Computed values

## VS2, sheet, -1.5% uniaxial strain in its plane, at right angles to a shortest lattice vector
LDA results
magnetic moment: 0.16 μB/atom

## barium strontium titanium oxide Ba2SrTi3O9 (space group No. 6)
vdW-DF-cx results
remark: doubtful: it includes the strain energy of another functional's geometry
enthalpy of formation: -3.59 eV atom⁻¹

## Zn2SiO4-II, +0.75% biaxial strain parallel to (001)
PBE results
cell volume per atom: 11.9 Å3/atom
expt.: unstrained Zn2SiO4 (R-3): volume 12.42 Å³/atom (diffraction)

## lanthanum lutetium oxide LaLuO3 (space group No. 156), -2% biaxial strain parallel to (0001)
PET-OMat-S (machine-learned potential) results
total energy per atom referenced to zero strain: 9.849 meV per atom
average in-plane stress (σ_xx + σ_yy)/2 (tensile > 0): -5.592 GPa